First-principles data

Within GGA-PBE, Hf$_2$ZrTiO$_8$ (Cmm2) (-2% strain applied along the [100] axis) is found to have a lattice parameter a of 6.663 Å, a b of 6.811 Å, a cell parameter along the c axis of 6.403 Å, a D$_{calc}$ of 7.131 g/cm3, a mean nearest-neighbor separation of 2.018 Å and a minimum distance from Hf to its nearest neighbors of 2.039 Å.
HfZrSiGeO$_8$ (I$\bar{4}$m2) (+3.6% (001) biaxial strain, out-of-plane dimension fixed) was studied in GGA-PBE (remark: doubtful), where its directionally averaged hole effective mass (harmonic mean) equals 2.611 m_e.
Measurements on WSSe (P3m1) find an optical gap of 1.84 eV (film, 1 layer, photoluminescence band centre). 2H-WSSe (P63mc) (-1% biaxial strain in the (0001) plane) was studied in HSE06@PBE, where its calculated band-gap energy equals 1.39 eV.
Experimentally, GaAs (cubic, F-43m) has a band gap of 1.42 eV (direct). wurtzite GaAs (P63mc) was studied in GGA-PBEsol, where its calculated minimum direct energy gap equals 0.412 eV.
Within rev-vdW-DF2, WMoSe3Te (P3m1) (-0.75% uniaxial strain along [11-20]) is found to have a directionally averaged hole effective mass (harmonic mean) of 1.211 m_e, a ΔE vs. the undeformed cell of 0.685 meV per atom and a uniaxial tensile stress (negative in compression) of -1.265 GPa.
Within GGA-PBE, CsNaHI (P4mm) is found to have an average electron effective mass of 0.47 m_e.
CoCu (P$\bar{6}$m2) (+2.25% (10$\bar{1}$0) biaxial strain, out-of-plane dimension fixed) was studied in LDA (VWN), where its magnetic moment equals 0.77 μB per atom.
Within r²SCAN, Mg$_2$SnS$_3$ (Immm) is found to have a lowest optical-branch frequency at the BZ center (negative for an imaginary mode) of 67.33 cm-1, a ⟨ε$_∞$⟩ of 9.426 and a static refractive index n(0) averaged over directions of 3.070.